At the rVV10 level, C$_7$H$_5$Br$_2$NO$_2$ (P$\bar{1}$) (uniaxial [010] strain of +1%) shows a calculated min. direct gap of 2.671 eV.

According to r2SCANh, Sc$_2$Te$_3$ (Fddd) (under biaxial strain of +1.5% in the (100) plane) has a calculated min. direct gap of 0.815 eV.

According to DFT (r2SCAN), Ca$_4$Ti$_3$O$_{10}$ (I4/mmm) (at p = 10 GPa) has a calculated min. direct gap of 2.790 eV.

At the r2SCAN+D3(BJ) level, HgGaCl$_4$ (P$\bar{1}$) shows a calculated min. direct gap of 3.183 eV.

At the TASK level, Ag$_2$TiS$_3$ (Cc) shows a calculated min. direct gap of 1.555 eV.

At the r2SCAN-L level, LaScO$_3$ (Imma) (remark: doubtful: the cell isn't fully relaxed) shows a calculated min. direct gap of 4.167 eV. Measurements on LaScO3 (Pnma) find a band gap of 6.0 eV (onset of optical conductivity).

According to DFT (LDA), LaLiCdAs$_2$ (P3m1) (under biaxial strain of +1.5% in the (0001) plane) (remark: doubtful: the result may owe much to the strain of another method's geometry) has a calculated min. direct gap of 0.740 eV.

According to B3LYP, LiAcFeH$_6$ (P3m1) (uniaxial [0001] strain of -1.5%) has a calculated min. direct gap of 3.118 eV.

At the TPSS level, B-type Y$_2$O$_3$ ((010) in-plane biaxial strain of +4.5%, no out-of-plane cell relaxation) shows a calculated min. direct gap of 4.121 eV. Experimentally, unstrained Y2O3 (Ia-3) has an optical gap of 5.61 eV (polycrystal, Tauc analysis of the UV absorption edge).

According to TPSSh, CdSiO3 (R-3) has a calculated min. direct gap of 3.614 eV. Experimentally, CdSiO3 (P21/c) has a band gap of 5.1 eV (powder, 10 K, synchrotron UV-VUV luminescence excitation edge).

At the hybrid DFT (HSE06) level, Sc2In3AlN6 (P3m1) (+3.6% biaxial strain in the (0001) plane) shows a calculated min. direct gap of 2.327 eV, a total energy per atom referenced to zero strain of 40.87 meV per atom and a half-trace of the in-plane stress tensor (compression negative) of 15.31 GPa.

At the DD-r2SCANH level, AuS$_2$Cl (C222$_1$) shows a calculated min. direct gap of 2.047 eV and an optical transition energy (median) of 3.581 eV.

At the PBE0 level, Ag2ZnSnSTe3 (Cm, monoclinic) ((001) in-plane biaxial strain of -1%) shows a calculated min. direct gap of 1.072 eV.

At the hybrid DFT (HSE06) level, SnCd$_6$Se$_5$Te$_2$ (R3m) shows a calculated min. direct gap of 1.229 eV.

According to hybrid DFT (HSE06), RbCuCaS2 (Cmme) has a calculated min. direct gap of 3.592 eV.

At the evGW@r2SCAN level, Zn$_5$STe$_4$ (Imm2) shows a calculated min. direct gap of 2.537 eV.

According to evGW0@r2SCAN, Ba3SnO5 (P-43m) has a calculated min. direct gap of 2.922 eV.

According to DFT-PBEsol, MgCd$_2$Zn$_4$Te$_7$ (R3m) (at p = 2 GPa) has a calculated min. direct gap of 0.944 eV.

According to DFT-PBEsol, HfTiO$_4$ (P$\bar{4}$m2) (in the HfSnO$_4$ lattice) has a calculated min. direct gap of 2.325 eV.

At the DFT-PBEsol level, Cd$_8$SSe$_2$Te$_5$ (Pmm2) shows a calculated min. direct gap of 0.306 eV.

According to DFT (r2SCAN), SrGeP$_2$O$_8$ (C2/m) has a calculated min. direct gap of 5.394 eV.

At the evGW0@PBEsol level, V2MoO8 (Cmm2) (-1% biaxial strain in the (010) plane) shows a calculated min. direct gap of 2.867 eV.

According to GW (G0W0@r2SCAN), C$_4$H$_3$F$_2$N (Pbca) (at p = 2 GPa) has a calculated min. direct gap of 5.912 eV.

At the hybrid DFT (HSE06) level, Ta4Os2NiPdSn4 (I-4) (-1.5% biaxial strain in the (001) plane) shows a calculated min. direct gap of 1.292 eV, a total energy per atom referenced to zero strain of 8.022 meV per atom and a half-trace of the in-plane stress tensor (compression negative) of -4.493 GPa.

At the DFT (r2SCAN) level, Cs2NaNF6 (Fm-3m) (at 6 GPa) shows a calculated min. direct gap of 3.319 eV.

According to DFT (r2SCAN), Pb7S2SeTe4 (R3m) has a calculated min. direct gap of 0.802 eV.

According to DD-r2SCANH, Sr$_4$PBr$_5$ (C2/m) has a calculated min. direct gap of 3.873 eV.

According to hybrid DFT (HSE06), LuInSe$_2$ (R3m) has a calculated min. direct gap of 2.245 eV.

At the GW (G0W0@r2SCAN) level, Ag2Bi2O2SSe (P4mm) shows a calculated min. direct gap of 1.353 eV.

According to PBE0, Ag$_2$SiSeTe$_2$ (Cmc2$_1$) ((100) in-plane biaxial strain of +1.6%, no out-of-plane cell relaxation) has a calculated min. direct gap of 1.972 eV.

According to HSE06+D3(BJ), C$_2$H$_6$Br$_2$SSe (P2$_1$/c) has a calculated min. direct gap of 3.410 eV.

At the N12-SX level, CdHg$_3$Mg$_4$S$_2$Se$_6$ (Cm) shows a calculated min. direct gap of 1.180 eV.